Computed values

r²SCAN predicts that Mn2CoAl (space group F-43m) (+4.5% shear strain between [110] and [001]) (remark: doubtful: the run may have ended in a false, metastable or unconverged electronic or spin state) has a largest local spin magnetic moment μ_spin of 3.653 Bohr magnetons.

RPA@r2SCAN predicts that Ti2S2SeTe (space group P3m1, #156) has a formation energy of -1.2 eV atom⁻¹.

DD-r2SCANH predicts that Cs2OsZnC6N6 (space group Fm-3m, #225) has a theoretical minimum direct energy gap of 7.258 eV and an optical transition energy (median) of 11.43 eV.

r²SCAN gives orthorhombic nickel monosilicide (space group Pnma, #62) (uniaxial strain ∥ [100]: +2%) (remark: without LO-TO splitting) a top zone-centre optical mode of 415 cm-1. When NiSi (Pnma) is measured, the highest zone-centre phonon is 398 cm⁻¹ (film, Raman scattering at room temperature).

PBE0 gives rock-salt CaTe (space group Fm-3m) (+4.5% biaxial strain in the (110) plane) a theoretical band gap of 2.9 eV. In the lab, unstrained CaTe (Fm-3m) shows an optical gap of 4.1 eV.

r2SCANh predicts that BaMgSi (space group Pnma, #62) has a theoretical minimum direct energy gap of 0.552 eV.

HSE gives beta-NaFeO2-type magnesium silicon nitride (uniaxial strain ∥ [100]: -1.2%) a theoretical minimum direct energy gap of 6.037 eV. When MgSiN2 (Pna21) is measured, the smallest direct gap is 6.35 eV (film, optical transmittance).

r²SCAN predicts that ScGaAl2N4 (space group P3m1, #156) (uniaxially strained by -1.5% along [0001], zero transverse strain) has a ⟨d_NN⟩ of 1.919 Å, a shortest Sc–neighbor distance in the first coordination shell of 2.002 Å and a longest Sc bond length in the first coordination shell of 2.140 Å.

SevenNet-l3i5 (machine-learned potential) predicts that Cu2SiS3 (space group Cmc21, #36) (uniaxial strain ∥ [100]: +2%) has an average volume per atom of 18 Å³/atom.

r²SCAN predicts that InAl2P2N (space group P3m1) has a CBM effective mass of 0.12 m_0.

r²SCAN gives Zr2TaAuN (space group P4/mmm, #123) an average volume per atom of 17 Å³/atom.

r²SCAN gives Pt8B3C (space group P4/mmm, #123) a ρ of 17.17 g/cm³, a ⟨d_NN⟩ of 2.325 Å, an a of 5.367 Å, a lattice parameter c of 5.388 Å and an average nearest-neighbor distance at the 15-coordinate Pt site of 2.961 Å.